At the PBEsol level, orthorhombic LaTiO3 (space group Pnma) (+0.8% uniaxial strain along [001]) shows a density of states within about 0.4 eV of the Fermi level of 0.462 states/eV per atom, an energy relative to the unstrained cell of 0.365 meV/atom and a uniaxial stress, positive in tension of 1.304 GPa.
At the MACE-MPA-0 (machine-learned potential) level, Rh₂Pd₂SbAs (space group P4mm, #99) (remark: without LO-TO splitting) shows a highest zone-center phonon frequency of 254 cm⁻¹.
According to PBEsol+U, Cs₂UCl₆ (space group P3̄m1, #164) has a volume of 32.2 Å³ per atom. In experiments on it, the volume is 32.80 Å³/atom (diffraction).
At the r2SCAN level, Cd₄Pd₂GaAl (space group P6̄m2, #187) (-2.4% isotropic strain within the (0001) plane) shows a calculated band gap of 0.00 eV.